Calculated properties

TiAlAs2 [P-4m2] was studied in BLYP, where its magnetization M equals 0.2 μ_B/atom.
Ti3PtSi4 [Pm] (-1.5% biaxial strain in the (001) plane) was studied in GGA-PBEsol, where its distance from platinum to the furthest atom in its first coordination sphere equals 2.828 angstrom and its strain component in the direction normal to (001) equals 2.301 %.
Within GGA-PBE, Ru3Co2Al5 [P2/m] (+1% uniaxial strain along [100]) is found to have an a of 6.646 angstrom, a lattice constant b of 2.954 angstrom, a lattice parameter c of 6.573 angstrom, a D_calc of 7.155 g cm⁻³, an average nearest-neighbor distance of 2.530 angstrom and a minimum first-shell distance around Al of 2.504 angstrom.
Within DFT-LDA, ordered In0.5Ga0.5AlO3 [R3] (-3.6% biaxial strain in the (10-10) plane) (remark: doubtful) is found to have a mh* (harmonic average over directions) of 1.496 mₑ.
MgSiSb2O8 [Amm2] was studied in r²SCAN, where its D_calc equals 4.702 g cm⁻³, its average nearest-neighbor distance equals 1.832 angstrom, its a equals 5.863 angstrom, its lattice constant b equals 6.622 angstrom, its lattice parameter c equals 7.711 angstrom and its ⟨d⟩ from the Sb site to its 4 NNs equals 1.881 angstrom.
CoNi2AgAl4 [Pmmm] was studied in GGA-PBEsol, where its D_calc equals 6.423 g cm⁻³, its average nearest-neighbor distance equals 2.493 angstrom, its a equals 2.899 angstrom, its lattice constant b equals 5.860 angstrom, its lattice parameter c equals 5.967 angstrom and its ⟨d⟩ from the Ag site to its 8 NNs equals 2.650 angstrom.
Mg2TiGeO6 [R3] was studied in MACE-MPA-0 (machine-learned potential), where its modulus of rigidity (Hill average) equals 82.47 GPa, its Young's modulus E in the Hill approximation equals 210.5 GPa, its second-order elastic constant C11 equals 281.0 GPa, its second-order elastic constant C12 equals 118.6 GPa, its second-order elastic constant C13 equals 83.08 GPa and its second-order elastic constant C33 equals 282.0 GPa.
Ti4CrFe2Ir [R3m] was studied in GGA-PBE, where its DOS near EF (about ±0.2 eV) equals 0.607 states/eV per atom, its spin polarisation near the Fermi level equals -32.06 % and its largest atomic spin magnetic moment equals 0.368 μB.
ordered Zr0.5Ti0.5TaSi2 [Pmm2] (+1.5% uniaxial strain along [010], other dimensions held) was studied in MACE-MPA-0 (machine-learned potential), where its ΔE vs. the undeformed cell equals 2.938 meV/atom and its tension-positive uniaxial stress equals 3.877 GPa.
ordered CuIn0.5Ga0.5O2 [P-3m1] (on the lattice of Cu2InAlO4) was studied in PBE0, where its computed band gap equals 2.8 eV.
cadmium selenide [P63/mmc] was studied in GGA-PBEsol, where its atomic volume equals 23 A^3/atom. In the lab, CdSe (P63mc) shows a volume of 28.05 Å³/atom (diffraction).
Within GGA-PBE, Nb2Se3 [P21/m] (-2.4% uniaxial strain along [100]) is found to have an atomic volume of 20 A^3/atom. Experiment gives unstrained Nb2Se3 (P21/m) a volume of 20.02 Å³/atom (diffraction).
Within GGA-PBEsol, a 2D form of MoSSe is found to have a min. optical phonon freq. at Γ (imag. as negative) of 130.7 cm-1.
A 2D form of ordered SnS1.5Se0.5 (+6% uniaxial strain along a shortest lattice vector) was studied in GGA-PBEsol, where its ΔE vs. the undeformed cell equals 24.64 meV/atom and its σ2D (uniaxial, tensile positive) equals 3.146 N/m.
Ca2BiNbO6 [P4/mmm] was studied in SevenNet-0 (machine-learned potential), where its atomic volume equals 15 A^3/atom.
alpha-germanium monosulfide (+3.6% biaxial strain in the (100) plane, other dimensions held) was studied in DFT-LDA, where its mh* (harmonic average over directions) equals 0.439 mₑ, its ΔE vs. the undeformed cell equals 17.13 meV/atom and its average in-plane stress (tensile positive) equals 3.919 GPa. Measurements on unstrained GeS (orthorhombic layered, Pnma) find a hole mass of 2.44 m_e (along c, 77 K, ARPES).
Within GGA-PBE, MgZn5O6 [Cm] (+0.8% biaxial strain in the (001) plane) is found to have an atomic volume of 12 A^3/atom.
Na2CdSnSe4 [C2/m] (-2.25% biaxial strain in the (010) plane) was studied in GGA-PBEsol, where its computed minimum direct energy gap equals 0.471 eV.
Within GGA-PBEsol, Mg3Al2S6 [R3] is found to have a conduction-band effective mass of 0.30 mₑ.
Pb2ZrTiO6 [P4/mmm] (at 3 GPa) was studied in GGA-PBE (remark: doubtful), where its conduction-band effective mass equals 0.78 mₑ.
Within GGA-PBEsol, KBiRu2O6 [Imm2] (-1.5% uniaxial strain along [001]) (remark: doubtful) is found to have an atomic volume of 12 A^3/atom.
Within GGA-PBEsol, rhombohedral Fe2S3O12 (-2% biaxial strain in the (0001) plane) is found to have an atomic volume of 13 A^3/atom. Experimentally, unstrained Fe2S3O12 (R-3) has a volume of 12.75 Å³/atom (diffraction).
Within MS2, Ti4ZnPbC2 [P-6m2] (remark: doubtful: it includes the strain energy of another functional's geometry) is found to have an E_form of -0.6 eV per atom.
Within GGA-PBE, GeWO5 [I4mm] (at 2 GPa) (remark: doubtful) is found to have a conduction-band effective mass of 1.12 mₑ.
Within GGA-PBE, rock-salt LiBr [Fm-3m] (+5.4% shear strain between [001] and [110]) is found to have a computed minimum direct energy gap of 4.737 eV. Measurements on unstrained LiBr (NaCl structure, Fm-3m) find a band gap of 7.95 eV.
ordered Mg0.5Zn0.5O [R3m] (at 3 GPa) was studied in PET-OMat-S (machine-learned potential), where its atomic volume equals 12 A^3/atom.
ZrSi3C2Ge2 [P3m1] was studied in revPBE, where its DOS near EF (about ±0.2 eV) equals 0.292 states/eV per atom.
PbIrPAs [P3m1] (-1% biaxial strain in the (0001) plane) was studied in GGA-PBEsol, where its DOS near EF (about ±0.2 eV) equals 0.504 states/eV per atom, its mean Fermi velocity ⟨vF⟩ equals 5.874 10⁵ m/s, its ΔE vs. the undeformed cell equals 2.179 meV/atom and its average in-plane stress (tensile positive) equals -1.351 GPa.
nickel [Fm-3m] (spins alternating (111) planes) was studied in GGA-PBE, where its largest atomic spin magnetic moment equals 0.248 μB and its E − E(FM start) equals 55.20 meV per Ni atom. Experiment gives Ni (Fm-3m) an ordered moment of 0.6 μB (for Ni, reduced to saturation at 0 K).
Within GGA-PBEsol, β-Si3N4 [P63/m] (at 6 GPa) is found to have a mh* (harmonic average over directions) of 0.991 mₑ.
Within SevenNet-0 (machine-learned potential), Te [Pm-3m] (at 4 GPa) is found to have an atomic volume of 30 A^3/atom. Experiment gives Te (P3221) at ambient pressure a volume of 33.77 Å³/atom (diffraction).
Within PBE+D3(BJ), 1T-hafnium disulfide (+3% biaxial strain in the (0001) plane, other dimensions held) is found to have a conduction-band effective mass of 0.72 mₑ.